Formula; Symmetry; Functional; Remark; Computed bandgap [eV]; measured
KCu2TaSe4; Ama2; HSE06 hybrid DFT; -; 2.49; -
Mo7Nb8BiO32; Fmmm, orthorhombic; r2SCAN+U; -; 0.57; -
Cd7Mg8PbO16; P-1, triclinic; DD-RSH-CAM with spin-orbit coupling; -; 3.07; -
ScSb15O24; Pm, monoclinic; HSE06 hybrid DFT; -; 3.32; -
Lu4Ba3O9; R32, rhombohedral; HSE06 hybrid DFT; -; 4.70; Lu4Ba3O9 (R3): band gap = 5.64 eV (powder, diffuse reflectance)
Ti2Ba3O7; I4/mmm, tetragonal; HSE06 hybrid DFT; -; 3.39; -
CaThNb2O8; C2; HSE06 hybrid DFT; -; 5.33; -
Nb3Te4S2; C2/m; r2SCAN+D4; -; 0.00; -
Nb2Sb4O15; P21, monoclinic; HSE06 hybrid DFT; -; 3.47; -
Al2GaTe3; C2/m, monoclinic; an optimally tuned hybrid with spin-orbit coupling; -; 2.50; -
Th2AsON; P3m1; r2SCAN meta-GGA; -; 1.18; -
Li4ZnSi; P6/mmm; r2SCAN meta-GGA; -; 0.00; -
GeAs4Te7; P-3m1, trigonal; r2SCAN meta-GGA; -; 0.45; -
BiSnCdAs; Cc, monoclinic; HSE06 hybrid DFT; -; 0.00; -
La32PN31; Pm-3m, cubic; HSE06 hybrid DFT; -; 0.67; -
Ca3InP3; Pnma; DD-RSH-CAM with spin-orbit coupling; -; 1.83; -
Ge2BAs; I-42d, tetragonal; HSE06 hybrid DFT; -; 0.64; -
Hg2SiO4; Pnma; HSE06 hybrid DFT; -; 1.82; -
Y2NaNS2; P-3m1, trigonal; G0W0 with spin-orbit coupling; -; 2.42; -
In5Y3S12; P21/m, monoclinic; r2SCAN meta-GGA; -; 1.97; -
MgCdSe2; I-42d; DD-r2SCANH with spin-orbit coupling; -; 3.09; -
Nb8CuCa7F48; P-1, triclinic; r2SCAN meta-GGA; -; 0.00; -
SrGaP; Cmcm; HSE06 hybrid DFT; -; 0.00; -
BeZn3S4; I-42m, tetragonal; G0W0 with spin-orbit coupling; -; 4.45; -
Li2Mg3Cl8; C2/m; HSE06 hybrid DFT; -; 6.93; -
zirconium triselenide (ZrSe3); P21/m, monoclinic; G0W0 with spin-orbit coupling; -; 1.22; optical gap = 1.25 eV (ZrSe3 type)
o-thulium manganite; -; r2SCAN+U; 4f levels left out; 0.55; -
ScSbS3; P21/m, monoclinic; HSE06+D3; -; 1.15; -
calcite-type InBO3; R-3c; an optimally tuned hybrid with spin-orbit coupling; -; 5.90; band gap = 5.4 eV (powder)
ε-vanadyl phosphate; Cc, monoclinic; GW (G0W0 from r2SCAN); -; 3.73; -
silver bismuth telluride (AgBiTe2); R-3m, rhombohedral; HSE06 hybrid DFT; -; 0.30; AgBiTe2 (rocksalt (B1), Fm-3m): band gap = 0.3 eV
Ba3SrSn4O12; Pmmm; r2SCAN meta-GGA; -; 1.64; -